Computed values

Calculations on C4H4FN3O (P2_1/c) with MACE-MPA-0+D3(BJ) (machine-learned potential) yield a volume of 10.0 Å3/atom. Measurements on it find a volume of 9.46 Å³/atom (150 K, diffraction). Calculations on W8Re (I4/mmm) with PET-OMat-S (machine-learned potential) yield a bulk elastic modulus of 296 GPa. Calculations on Zr2CuAs2 (P63/mmc) with r2SCAN yield a density of 7.310 g/cm³, a mean nearest-neighbour distance of 2.534 angstrom, a lattice parameter along the a axis of 3.959 angstrom, a lattice parameter c of 13.25 angstrom and an average Cu-site bond length (3 nearest neighbors) of 2.286 angstrom. With HSE06, we obtain for In2GaAl2As5 (I-4m2) (on the lattice of In2GaAl2Sb5) a calculated bandgap energy of 0.00 eV. Calculations on Cu3ZnTe4 (P-43m) with HSE06 yield a calculated bandgap energy of 0.00 eV. With r2SCAN+SOC, we obtain for MnFeB8 (P2/m) a magnetization M of 0.05 μB/atom. With HSE06, we obtain for TiPdSi (Pnma) a calculated bandgap energy of 0.00 eV. Calculations on ScTaCo (P4/nbm) with PBEsol yield a bulk elastic modulus of 143 GPa. Calculations on CaFeSb2 (P4/nmm) with r2SCAN yield a density of states N(E) averaged over approximately EF ± 0.2 eV of 0.456 states/eV per atom and a largest atomic spin magnetic moment of 2.908 μ_B. With LAK, we obtain for HfTiTa2Si8 (P2) (strained +4.5% in shear between [001] and [010]) a density of states N(E) averaged over approximately EF ± 0.4 eV of 0.246 states/eV per atom. Calculations on Nb4CN3 (Cmmm) with PBEsol yield a density of states N(E) averaged over approximately EF ± 0.2 eV of 0.401 states/eV per atom. Calculations on IrGe (Pnma) (P = 3 GPa) with r2SCAN yield a reflectance at 589 nm of 42.80 %, an index of refraction n for 589 nm light of 3.428, an imaginary refractive index (589 nm) of 2.089, an index of refraction n for 193 nm light of 2.509 and an imaginary refractive index (193 nm) of 2.481.